Formula  Space group  System  expt.  Method  Remark  Result
1T-tin disulfide  -  two-dimensional crystal, 2 monolayers  bulk SnS2 (CdI2 type (C6), P-3m1): smallest direct gap = 2.88 eV (direct transition, optical absorption)  PBE0@PBE  -  calculated smallest direct gap 3.256 eV
IrRu3  Imm2  -  -  DFT-LDA  doubtful: it includes the strain energy of another functional's geometry  energy of mixing from Ru and Ir in the P63/mmc structure -62.81 meV/atom
Ge4SSeTe2  Pm  two-dimensional crystal, 2 monolayers  -  DFT-LDA  doubtful  electron affinity 4.30 eV
InLiO  P4/mmm  -  -  GGA-PBE  -  volume 14.1 Å³/atom
Si2CGe  Pmn21  (100) surface, 10.1 Å film  -  GGA-PBEsol  -  ionization potential 4.91 eV
AlVC2 (11-20) surface  R3m  8.1 Å slab  -  GGA-PBEsol  -  ionization potential 4.55 eV
Hf2TiVO8  Pm  substitutional Ta on the Hf site (Ta_Hf) (site 1 of 2), 1/4 substitution  -  r2SCAN+rVV10  -  net spin moment of the cell 3 μB; largest spin moment on one atom 1.389 μB
Bi5SbSe9  -  two-dimensional crystal  -  optB88-vdW  doubtful: the cell and its end members may not have kept one structure  energy of mixing from Bi2Se3 and Sb2Se3 as such sheets -0.866 meV/atom
In3P2Sb  P3m1  substitutional S on the Sb site (S_Sb), 1/4 substitution  -  GGA-PBEsol  doubtful  substitution energy -0.71 eV
cubic cadmium stannate  -  -  a = 9.206 Å (cubic spinel)  GGA-PBEsol  -  lattice constant a 9.201 Å; density 6.950 g/cm³; mean distance to the nearest neighbour 2.078 Å; mean distance from Sn to its 4 nearest neighbours 1.988 Å
SrAlSnH  P3m1  (11-20) surface, 8.9 Å film  -  SCAN  -  electron affinity 3.48 eV
AuAg  P-6m2  (11-20) surface, 8.8 Å film  -  GGA-PBE  -  mean distance to the nearest neighbour 2.828 Å; distance between the film's outermost nuclei 7.235 Å; shortest distance between two atoms 2.768 Å
YCBr  C2/m  two-dimensional crystal, 2 monolayers  -  PBE+D3(BJ)  -  mean distance to the nearest neighbour 2.173 Å; height between the outermost atoms 16.54 Å; mean spacing of the layers 9.834 Å
2H-WSSe  -  two-dimensional crystal, 3 monolayers  -  PBE+D3(BJ)  doubtful  electron affinity 5.24 eV
BaFe2PAs  I4mm  -  -  GGA-PBEsol  -  lattice constant a 3.832 Å; lattice constant c 12.27 Å; density 6.544 g/cm³; mean distance to the nearest neighbour 2.428 Å; shortest distance between two atoms 2.176 Å
In2BAs3  P3m1  (11-20) surface, 6.0 Å film  -  PBEsol+D3  -  electron affinity 4.15 eV
wurtzite silicon carbide  -  substitutional P on the Si site (P_Si), doped with 6.25% phosphorus  -  GGA-PBE  -  lattice constant a 3.088 Å; lattice constant c 5.064 Å; mean distance from the doped site to its 4 nearest neighbours 1.836 Å; change in volume per atom -0.473 %
ordered Sc0.5Al0.5N (110) surface  P4/mmm  15.0 Å slab  -  HSE  -  ionization potential 4.25 eV
MnP-type platinum monogermanide (100) surface  -  8.6 Å slab  bulk PtGe (B31, Pnma): band gap = 0 eV (a metal, no gap)  DFT-LDA  -  calculated band gap 0.00 eV
γ′-TiCo3 (111) surface  -  8.2 Å slab  -  GGA-PBEsol  -  surface energy 2.62 J/m2
ordered In0.5Ga0.5S  R3m  two-dimensional crystal, 1L nanosheet  -  PBE+D3(BJ)  -  cleavage energy 0.29 J/m2
InGaAlP3  P3m1  -  -  GGA-PBEsol  -  lattice constant a 3.956 Å; lattice constant c 9.704 Å; density 3.845 g/cm³; mean distance to the nearest neighbour 2.384 Å; shortest distance between two atoms 2.345 Å
PdNiGe2 (100) surface  Pmn21  5.3 Å slab  -  PET-OMat-S (machine-learned potential)  -  surface energy 1.04 J/m2
AgCuAl  Imm2  neutral missing Cu atom (v_Cu), supercell size: 27 atoms, reference: pure elements  -  GGA-PBEsol  -  formation energy 0.43 eV
molybdenum mononitride (MoN)  P63/mmc  (11-20) face, 4.2 Å slab  -  PET-MAD-S 1.6 (machine-learned potential)  -  surface energy 2.63 J/m2
lithium iron arsenide (LiFeAs)  P4/nmm  (100) face, 5.7 Å slab  -  vdW-DF-C09  doubtful: it includes the strain energy of another functional's geometry  surface energy 1.49 J/m2
PtPdSe4  P21/c  (010) surface, 5.9 Å film  -  GGA-PBEsol  -  calculated smallest direct gap 1.032 eV
ThCl4  I41/amd  (110) surface, 17.9 Å film  -  r²SCAN  -  ionization potential 8.54 eV
WMoN2  Pnnm  -  -  GGA-PBE  -  formation energy -0.31 eV/atom
Zn2As3I (001) surface  C2/c  3.9 Å slab  -  HSE06@PBE  -  electron affinity 3.62 eV
antimony triselenide (Sb2Se3)  Pnma  two-dimensional crystal, 1L nanosheet  Sb2Se3 (orthorhombic, Pbnm setting, Pnma): ionisation energy = 5.13 eV ((100) face, XPS valence band edge and secondary electron cut-off)  HSE06@PBE  -  ionization potential 5.45 eV
tetragonal rutile vanadium dioxide (100) surface  -  11.3 Å slab  -  GGA-PBE  doubtful: it includes the strain energy of another functional's geometry  surface energy 0.42 J/m2